## InBiS$_2$ (C2/m, monoclinic), under 4 GPa pressure
r2SCAN meta-GGA results
remark: doubtful
average volume per atom: 24.3 Å³ per atom

## Cs3RbTe2 (P-4m2), +1.5% biaxial strain in the (001) plane, other dimensions held
PET-OMat-S (machine-learned potential) results
remark: without LO-TO splitting
maximum zone-center phonon frequency (no LO-TO splitting): 71 cm⁻¹

## BaSrO$_2$ (Pmma, orthorhombic), 1/1 SL
r2SCAN meta-GGA results
average distance d$_{avg}$ from Sr to the 6 nearest atoms: 2.665 Å

## Pb$_2$Ti$_3$O$_8$ (C2/m, monoclinic), +0.5% isotropic strain within the (010) plane
r2SCAN meta-GGA results
total (electronic + ionic) dielectric constant: 61.8

## BaPtCuGe2 (I-4m2)
HSE06 hybrid DFT results
calculated band gap: 0.00 eV

## Sc$_3$SeS$_2$ (Cmcm, orthorhombic)
GGA-PBEsol results
ΔH$_f$: -1.87 eV/atom

## Ir$_3$Si$_2$ (P$\bar{3}$m1, trigonal)
r2SCAN meta-GGA results
ρ(300 K): 3.9 micro-ohm cm

## Cu$_2$CdSnS$_2$Te$_2$ (Fmm2, orthorhombic), under 1 GPa pressure
GGA-PBEsol results
lowest ω$_{opt}$(Γ) (< 0 if imaginary): 41.38 cm⁻¹

## SiGeO$_4$ (P1, triclinic), -0.5% isotropic strain within the (100) plane
GGA-PBEsol results
calculated band gap: 4.27 eV

## ScBi$_3$Se$_6$ (R3m, rhombohedral)
rVV10 results
lowest ω$_{opt}$(Γ) (< 0 if imaginary): 18.07 cm⁻¹

## HgMg$_3$SeTe$_3$ (P3m1, trigonal)
r2SCAN meta-GGA results
ΔH$_f$: -0.92 eV/atom

## LuAsO4 (I41/a)
DFT-LDA results
calculated minimum direct energy gap: 3.774 eV

## Lu4NbV3Si4 (I-42m)
AM05 results
remark: doubtful: it includes the strain energy of another functional's geometry
ΔH$_f$: -0.62 eV/atom

## WNi4 (R-3m), on the lattice of WPd4
PBEsol+DMFT results
largest screened d-shell local moment in the paramagnetic phase: 0.611 Bohr magnetons
highest instantaneous on-site magnetic moment of the d electrons: 1.071 Bohr magnetons
quasiparticle mass renormalization: 2.678

## silicon telluride (Si$_2$Te$_3$) (R$\bar{3}$m, rhombohedral)
PBEsol+SOC results
calculated band gap: 0.00 eV
measured: Si2Te3 (hexagonal, P-31c): band gap = 1.89 eV

## WAu2Ag (P4/mmm)
r2SCAN meta-GGA results
resistivity–mean free path product in the basal plane: 8.569 10⁻¹⁶ Ω m²
ρ$_{0λ}$ along c: 18.30 10⁻¹⁶ Ω m²

## Co$_4$Pt$_5$ (I4/mmm, tetragonal)
MACE-MPA-0 (machine-learned potential) results
average volume per atom: 13.8 Å³ per atom

## Cd$_2$SnS$_2$Te (P3m1, trigonal), using the Cd$_2$ZnS$_2$Te cell parameters
HSE06 hybrid DFT results
calculated band gap: 0.75 eV

## hexagonal molybdenum phosphide, -2% isotropic strain within the (11$\bar{2}$0) plane
HISS results
density of states within about 0.2 eV of the Fermi energy: 0.273 states/eV per atom
⟨v$_F$⟩: 8.208 10⁵ m/s
strain energy E$_s$: 20.48 meV/atom
average in-plane normal stress (+ tensile, − compressive): -11.95 GPa

## β-gallium oxide, -1.5% isotropic strain within the (010) plane
r2SCAN meta-GGA results
unit-cell parameter a: 12.10 Å
b: 3.078 Å
lattice parameter c: 5.740 Å
calculated density: 5.998 g cm⁻³
mean nearest-neighbour distance: 1.854 Å
shortest O–neighbor distance in the first coordination shell: 1.826 Å
measured: Ga2O3 (C2/m): a = 4.982, c = 13.433 Å (298 K, on the paper's own axes); unstrained Ga2O3 (β, C2/m): density = 5.95 g/cm³

## Fr$_2$WOCl$_5$ (I4mm, tetragonal), under 4 GPa pressure
GGA-PBEsol results
remark: without LO-TO splitting
maximum zone-center phonon frequency (no LO-TO splitting): 939 cm⁻¹

## Rh$_4$S$_3$OCl$_4$ (P3m1, trigonal)
r²SCAN+rVV10 results
remark: without LO-TO splitting
maximum zone-center phonon frequency (no LO-TO splitting): 500 cm⁻¹

## Rh$_2$CuAl (I4/mmm, tetragonal), using the Pt$_2$CuAl cell parameters
HSE06 hybrid DFT results
calculated band gap: 0.00 eV

## 3R-tungsten disulfide (R3m, rhombohedral), +6.75% [11$\bar{2}$0]/[0001] shear strain
rVV10 results
remark: without LO-TO splitting
maximum zone-center phonon frequency (no LO-TO splitting): 412 cm⁻¹
measured: unstrained WS2 (P63/mmc): highest zone-centre phonon = 438.3 cm⁻¹ (powder, 300 K, infrared reflectance)